B20 manganese silicide [P2$_{1}$3] | DFT-PBEsol | ρ: 6.175 g/cc | mean distance to the closest neighbouring atom: 2.259 Å | a: 4.470 Å | mean Mn-site bond distance (CN = 13): 2.557 Å; vs experiment: density 5.9 g/cm³ (288 K), a = 4.548 Å (B20 (FeSi type))
rock-salt scandium monobismuthide [Fm-3m] | DFT-PBE | ρ: 7.688 g/cc | mean distance to the closest neighbouring atom: 3.016 Å | a: 6.031 Å | mean Bi-site bond distance (CN = 6): 3.016 Å; vs experiment: a = 5.954 Å (NaCl type, X-ray diffraction)
Hf$_{5}$CP$_{4}$ [R-3m] | DFT-PBEsol | ρ: 10.47 g/cc | mean distance to the closest neighbouring atom: 2.509 Å | a: 3.547 Å | cell length c: 44.91 Å | mean P-site bond distance (CN = 6): 2.582 Å
SnSi3O8 [R3m] | DFT-PBE | ρ: 2.312 g/cc | mean distance to the closest neighbouring atom: 1.640 Å | a: 5.463 Å | cell length c: 27.60 Å | mean Sn-site bond distance (CN = 4): 1.894 Å
AuAsPF [P3m1] | PBE+D3(BJ) | ρ: 6.464 g/cc | mean distance to the closest neighbouring atom: 2.312 Å | a: 4.055 Å | cell length c: 5.805 Å | mean As-site bond distance (CN = 4): 2.343 Å
strontium indium tantalum oxide Sr$_{2}$InTaO$_{6}$ [Fm-3m] | DFT-PBEsol | ρ: 6.958 g/cc | mean distance to the closest neighbouring atom: 2.161 Å | a: 8.149 Å | mean In-site bond distance (CN = 6): 2.112 Å; vs experiment: a = 8.212 Å (diffraction)
Zn$_{3}$Hg$_{3}$S$_{5}$Se [P3m1] | DFT-PBEsol | ρ: 6.303 g/cc | mean distance to the closest neighbouring atom: 2.387 Å | a: 3.994 Å | cell length c: 19.78 Å | mean Hg-site bond distance (CN = 4): 2.529 Å
indium yttrium aluminum nitride InY$_{2}$AlN$_{4}$ [P3m1] | DFT-PBEsol | ρ: 5.070 g/cc | mean distance to the closest neighbouring atom: 2.084 Å | a: 3.597 Å | cell length c: 10.98 Å | mean Y-site bond distance (CN = 4): 2.207 Å
KBaI3 [R-3] | DFT-r2SCAN | ρ: 3.500 g/cc | mean distance to the closest neighbouring atom: 3.456 Å | a: 8.873 Å | cell length c: 23.26 Å | minimum nearest-neighbour distance for Ba: 3.440 Å
hafnium zirconium oxide HfZr$_{3}$O$_{8}$ [I-42m] | DFT-PBEsol | ρ: 7.283 g/cc | mean distance to the closest neighbouring atom: 2.067 Å | a: 5.060 Å | cell length c: 20.66 Å
tungsten hafnium sulfide WHfS$_{4}$ [P-6m2] | rev-vdW-DF2 | ρ: 6.880 g/cc | mean distance to the closest neighbouring atom: 2.484 Å | a: 3.336 Å | cell length c: 12.28 Å | mean Hf-site bond distance (CN = 6): 2.514 Å
CaCu5-type Cu$_{5}$Y | DFT-PBE | ρ: 7.429 g/cc | mean distance to the closest neighbouring atom: 2.584 Å | a: 5.060 Å | cell length c: 4.099 Å | d$_{avg}$ (Cu site to first-shell neighbours): 2.521 Å; vs experiment: a = 5.005, c = 4.097 Å (diffraction)